With r2SCAN+D3, we obtain for In4Te3 in Pnnm a lattice parameter along the a axis of 12.846 Å, a unit cell dimension b of 15.754 Å and a c-axis lattice parameter of 4.452 Å. Measurements on it find a = 12.749 Å (single crystal, single-crystal X-ray diffraction, on the paper's own axes). Calculations on TiS3 in P21/m with rev-vdW-DF2 (remark: without LO-TO splitting) yield a maximum zone-center phonon frequency (no LO-TO splitting) of 532 cm⁻¹. As measured, it has a highest zone-centre phonon of 559 cm⁻¹ (Ag diatomic S-S stretch, Raman). Calculations on trigonal SrCd2Sb2 in P-3m1 with optB86b-vdW yield a lattice parameter along the a axis of 4.742 Å and a c-axis lattice parameter of 7.772 Å. In the lab, it shows a = 4.709, c = 7.822 Å (diffraction). Calculations on orthorhombic Sr2Co2O5 in Ima2 with LAK yield a second-order elastic constant C33 of 186 GPa, a second-order elastic constant C44 of 49.5 GPa and a second-order elastic constant C66 of 58.8 GPa.